Simulation summary

formula & symmetry & case & method & result & experiment \\
\hline
ordered Cd$_{0.25}$Zn$_{0.75}$S & #156 & - & HSE06@PBE & theoretical direct gap E$_{g}$,dir 2.512 eV & Cd0.25Zn0.75S (alloy, P63mc): band gap = 3.2 eV (film, optical absorption) \\
ordered Zr$_{0.5}$Hf$_{0.5}$O$_{2}$ & #123 & - & PBE+D3(BJ)-ATM & ΔE$_{f}$ -3.44 eV/atom & - \\
Mo2 S1 Se1 Te2 & #187 & P-6m2 order with 14% unlike pairs & LDA & E − E(P3m1 ordering) 1.060 meV/atom & - \\
t-HfO$_{2}$ & - & +1.5% biaxial strain in the (110) plane & PET-OMat-S (machine-learned potential) & V/N 11.5 Å³ per atom & unstrained HfO2 (P21/c): volume = 11.53 Å³/atom (diffraction) \\
cubic Laves phase ZrFe$_{2}$ & - & - & PBEsol & lattice parameter a 6.918 Å; ρ 8.141 g/cm^3; mean distance to the closest neighbouring atom 2.587 Å & a = 7.07 Å (cubic), density = 7614 kg/m³ (C15 Laves, polycrystal, theoretical density from lattice constant, XRD) \\
Ag3 Ni1 & #123 & -0.5% uniaxial strain along [110] & PBEsol & lattice parameter a 2.810 Å; c-axis lattice parameter 7.594 Å; ρ 10.59 g/cm^3; mean distance to the closest neighbouring atom 2.674 Å; shortest bond length from Ni to its first coordination sphere 2.628 Å; longest Ni bond length in the first coordination shell 2.810 Å & - \\
In1 Nb1 O2 Te2 & #4 & -1% uniaxial strain along [001] & PBEsol & lattice parameter a 6.421 Å; lattice parameter b 6.099 Å; c-axis lattice parameter 6.357 Å; ρ 6.706 g/cm^3; mean distance to the closest neighbouring atom 2.269 Å; shortest bond length from O to its first coordination sphere 1.826 Å & - \\
cubic PbTiO$_{3}$ & #221 & - & PBE0 & theoretical bandgap energy 3.41 eV & - \\